Simulation summary

## CaNi3O5 (P21/m)
r2SCAN results
max. atomic moment: 1.23 μB
saturation magnetization: 0.00 T
unsigned degree of spin polarisation at EF: 0.00 %
energy of the lowest non-ferromagnetic order relative to the ferromagnetic state: -20 meV per magnetic atom

## Ta3W2B12 (R-3m)
r2SCAN results
K0: 298 GPa

## MgIn6Te7 (R-3)
r2SCAN results
mean atomic volume: 30 Å³/atom

## tetragonal Li2CuTaSe4 (P-42m)
HSE06 results
mean atomic volume: 28 Å³/atom

## TlAl3Te5 (R32)
HSE06 results
computed band gap: 2.0 eV

## trigonal molybdenum sulfoselenide (MoSeS) (P-3m1)
r2SCAN+rVV10 results
computed band gap: 0.8 eV
measured: MoSeS (P3m1): band gap = 1.96 eV (film, 1 layer, 13 K, scanning tunnelling spectroscopy)

## tetragonal Ta5As4(120) (I4/m)
r2SCAN+rVV10 results
surface formation energy: 1.6 J m⁻²

## rhombohedral LaAlF6(10-10) (R-3m)
r2SCAN results
surface formation energy: 0.6 J m⁻²

## rhombohedral CsSc2SbO6 (R-3)
r2SCAN results
computed minimum direct energy gap: 4.24 eV

## Bi2MgO4 (P42/mbc)
Meep, on r2SCAN+rVV10 with the gap of HSE06 results
ER of the wire-grid polarizer (WGP) at 193 nm: 37.2 dB
optical transmission through the wire-grid polarizer (WGP) at 193 nm: 27 %

## ScGaO3 (C2/m)
r2SCAN results
formation energy: -3.0 eV per atom

## trigonal MoBSe3 (P-3m1)
r2SCAN+rVV10 results
formation energy: -0.5 eV per atom